Calculated properties

r²SCAN predicts that KO6RuU in F-43m has a crystal density of 6.10 g/cm3 and a cohesive energy (E_coh) of 5.50 eV atom⁻¹.
PBE+U predicts that CaCoO6Te2 in P2_1/c has a ΔHf of -1.8 eV atom⁻¹.
PBE force theorem, mean field predicts that MnFeIr4 in P4/mmm (transition: Néel) has a Néel temperature in the mean-field approximation (force theorem) of 1118 K.
r2SCAN+rVV10 gives AlBi3Cl4Te in R-3m a ΔHf of -1.0 eV atom⁻¹.
r²SCAN predicts that CoGeMn in P4/nmm has a max. atomic moment of 3.77 Bohr magnetons, a magnetisation μ0M of 0.00 T, an absolute DOS spin polarization at EF of 0.0 % and a lowest energy among non-FM spin configurations, referenced to FM of -45 meV per magnetic atom. Experiment gives CoGeMn (Pnma) a saturation moment per atom of 1.29 μB (polycrystal, 2 K, magnetometry to 7 T). Experiment gives CoGeMn (hexagonal Ni2In-type, P63/mmc) an ordered moment of 2.4 μB (for Mn, NMR).
PBE gives SiTiZr in P-62m a ΔHf of -0.8 eV atom⁻¹.
r²SCAN predicts that F6FeMn in P-1 has a net magnetic moment μ of 0.1 Bohr magnetons per atom.
r2SCAN with independent particles and G0W0's gap, where absorption reaches 1 per μm predicts that Ca3N7P3 in P2/c (gap: G0W0, wavelength: 589, thickness: 500) (remark: by direct transitions alone, 0.13 eV above the indirect gap) has a photon energy at which the absorption coefficient reaches 1 μm⁻¹ of 5.60 eV.
r²SCAN predicts that GeO6ReSr2 in Fm-3m has a max. atomic moment of 1.39 Bohr magnetons, a magnetisation μ0M of 0.00 T and a lowest energy among non-FM spin configurations, referenced to FM of -55.5 meV per magnetic atom.
r²SCAN predicts that stannite-type Cu2FeGeS4 has a net magnetic moment μ of 0.0 Bohr magnetons per atom.
r2SCAN+rVV10 predicts that Be11B2C5 in P3m1 has a crystal density of 2.48 g/cm3, a formation energy ΔEcp relative to the most competing phases of 44 meV per atom and a cohesive energy (E_coh) of 5.44 eV atom⁻¹.
HSE06 gives AuCuSe4 in P2_1/m a calculated electronic band gap of 0.5 eV. Experiment gives it an optical gap of 0.52 eV (roughly, at room temperature, by diffuse reflectance).